First-principles data

With PBEsol, we obtain for barium hexafluorostannate (BaSnF6) in R-3 a density of 3.530 g/cm³, a mean distance to the nearest neighbour of 2.053 Å, a lattice constant a of 6.168 Å, a lattice constant c of 15.85 Å and a mean distance from the Ba site to its 6 nearest neighbours of 2.579 Å.
Calculations on Y6CoBr10 in P-1 (-2% uniaxial strain along [100]) with PET-OMat-S (machine-learned potential) yield a volume of 32.4 Å³ per atom.
With LDA, we obtain for AlInO6Zn3 in R3m (under biaxial strain of +2% in the (0001) plane) an energy relative to the unstrained cell of 7.372 meV/atom and a mean in-plane stress, positive in tension of 5.118 GPa.
With SevenNet-0 (machine-learned potential), we obtain for Al2BIn3N6 in Cm a volume of 12.4 Å³ per atom.
With PBE, we obtain for GeO8SiW2 in Pmmm a lattice constant a of 2.783 Å, a lattice constant b of 6.642 Å, a lattice constant c of 6.732 Å, a density of 7.960 g/cm³, a mean distance to the nearest neighbour of 1.897 Å and a shortest distance from O to its first shell of neighbours of 1.829 Å.
With PBE, we obtain for Ga2LaO6Y in R32 (pressure: 15 GPa) a lattice constant a of 5.421 Å, a lattice constant c of 12.88 Å, a density of 7.038 g/cm³ and a mean distance to the nearest neighbour of 2.011 Å.
Calculations on BaSnTe2 in R-3m with MACE-MPA-0 (machine-learned potential) yield a shear modulus (Hill average) of 18.79 GPa, a Young's modulus (Hill average) of 47.47 GPa, an elastic constant C11 of 56.84 GPa, an elastic constant C12 of 16.98 GPa, an elastic constant C13 of 25.05 GPa and an elastic constant C33 of 53.04 GPa.
Calculations on BiCuHN in R3m with rev-vdW-DF2 yield a formation energy of 0.68 eV per atom.
With PET-OMat-S (machine-learned potential), we obtain for Ta6Ti in R-3 a formation energy of 0.02 eV per atom.
Calculations on Fe3Mn3N2Sn2 in P-4m2 with PBE (remark: doubtful) yield a formation energy of -0.08 eV per atom.
With r2SCAN, we obtain for F7MnTiTl in Cmcm a largest spin moment on one atom of 4.620 μB.
Calculations on C3CrMoTa in P3m1 with MACE-MPA-0 (machine-learned potential) (remark: without LO-TO splitting) yield a highest zone-center phonon of 571 cm⁻¹.
With PBE+U, we obtain for Cr3MnO8Zn2 in C2/m a magnetic moment of 0.07 μB per atom.
With PBE, we obtain for a sheet of NbTe2 a mean distance to the nearest neighbour of 2.817 Å, a height between the outermost atoms of 3.687 Å, a lattice constant a of 3.690 Å and a mean distance from the Te site to its 3 nearest neighbours of 2.817 Å.
With PBE, we obtain for Al5GaN6 in P31m a lowest optical phonon at the zone centre (negative if imaginary) of 201.8 cm⁻¹, a mean electronic relative permittivity of 4.755, a long-wavelength refractive index (mean over directions) of 2.181 and a birefringence (extraordinary less ordinary index) of 0.046.
With r2SCAN, we obtain for cobalt monoselenide (CoSe) in P6_3/mmc (uniaxial strain ε = -1.2% along [0001]) a density of states within about 0.2 eV of the Fermi level of 0.798 states/eV per atom, an energy relative to the unstrained cell of 0.765 meV/atom and a uniaxial stress, positive in tension of -1.402 GPa.
With PBE, we obtain for InGaSeTe in Ima2 (+0.75% biaxial strain in the (001) plane) a calculated band gap of 0.00 eV.
Calculations on LuO3Y in P-3m1 (cell parameters taken from LaLuO3) with PBEsol yield an electron effective mass of 0.38 electron masses.
Calculations on ScF3 in Fm-3m with GW (G₀W₀@PBE) yield a calculated smallest direct gap of 6.588 eV.
Calculations on Ce2O3Y in P-3m1 with PBEsol yield a formation energy of -2.96 eV per atom.
Calculations on willemite-II trisilicon tetranitride (uniaxial strain ε = +1.5% along [111]) with PET-OMat-S+D3(BJ) (machine-learned potential) yield a volume of 9.7 Å³ per atom. In experiments on unstrained Si3N4 (P63/m), the volume is 10.39 Å³/atom (150 K, diffraction).
With PBEsol, we obtain for MgCdTe2 in P4/mmm (-1% uniaxial strain along [001]) a volume of 26.7 Å³ per atom.
With r2SCAN, we obtain for AlLaO8Ta2 in C2 a formation energy of -3.23 eV per atom.
Calculations on Ag3Co in Pmmm with MACE-MPA-0 (machine-learned potential) (remark: without LO-TO splitting) yield a highest zone-center phonon of 171 cm⁻¹.
Calculations on MnCo3PbGa3 in R3 (-2% biaxial strain in the (0001) plane) with PW91 yield a magnetic moment of 0.63 μB per atom.
Calculations on Ru3IrO8 in Cmmm (+2% biaxial strain in the (010) plane) with r2SCAN yield a volume of 10.8 Å³ per atom.
Calculations on GaF3 in R-3c with r2SCAN yield a shear modulus (Hill average) of 52.29 GPa, a Young's modulus (Hill average) of 115.9 GPa, an elastic constant C11 of 101.8 GPa, an elastic constant C12 of -16.20 GPa and an elastic constant C13 of 44.55 GPa.
Calculations on a 2D sheet of Sb4Se3Te3 (strained +4.5% along both in-plane axes) with LAK (remark: doubtful) yield an ionization energy of 5.20 eV.
Calculations on FeMn2Pd in P4/mmm (cell parameters taken from Mn2FeNi) with optB88-vdW yield a magnetic moment of 1.89 μB per atom.
With PBEsol, we obtain for AgCuS4Sc2 in I-4 an elastic constant C33 of 92.91 GPa, an elastic constant C44 of 9.66 GPa, a Poisson's ratio (Hill average) of 0.437, a longitudinal speed of sound in a polycrystal of 4.746 km/s, a transverse speed of sound in a polycrystal of 1.588 km/s and an elastic Debye temperature of 193.1 K.
Calculations on CMoNNb in P4/mmm with r2SCAN yield a density of states within about 0.2 eV of the Fermi level of 0.541 states/eV per atom and a mean Fermi velocity of 6.311 10⁵ m/s.
With rev-vdW-DF2, we obtain for CSiSnTi in R3m a density of states within about 0.2 eV of the Fermi level of 0.641 states/eV per atom, a spin polarisation near the Fermi level of 14.36 % and a largest spin moment on one atom of 0.329 μB.